Task: estimate the r²SCAN result for monoclinic lanthanum tantalate (P2/c, no. 13).
Answer: optical permittivity ε_opt 4.34, lowest zone-centre optical mode frequency 102 1/cm and highest Γ-point phonon frequency including LO–TO splitting 812 1/cm
When LaTaO4 (monoclinic P21/c) is measured, the electronic permittivity is 4.63 (ceramic, 300 K, infrared reflectivity fit).

Task: estimate the HSE06 result for triclinic GdYGaAlO₆ (P1̄, no. 2).
Answer: optical permittivity ε_opt 3.92, lowest zone-centre optical mode frequency 107 1/cm and highest Γ-point phonon frequency including LO–TO splitting 715 1/cm

Task: estimate the r²SCAN result for monoclinic Zr₂O₃(TeO₃) (P2₁, no. 4).
Answer: optical permittivity ε_opt 4.97, lowest zone-centre optical mode frequency 92 1/cm and highest Γ-point phonon frequency including LO–TO splitting 763 1/cm

Task: estimate the HSE06 result for tetragonal Ca₅Mg₄V₆O₂₄ (I4₁22, no. 98).
Answer: optical permittivity ε_opt 3.32, lowest zone-centre optical mode frequency 115 1/cm and highest Γ-point phonon frequency including LO–TO splitting 984 1/cm